How well do first-principles methods describe PrIr3B2 (P6/mmm)?

### Volume
| source | value | notes |
|---|---|---|
| r2SCAN | 13.78 Å³/atom | calculated |
| PBEsol | 13.58 Å³/atom | calculated |
| r²SCAN+rVV10 | 13.62 Å³/atom | calculated |
| measured | 13.60 Å³/atom | diffraction |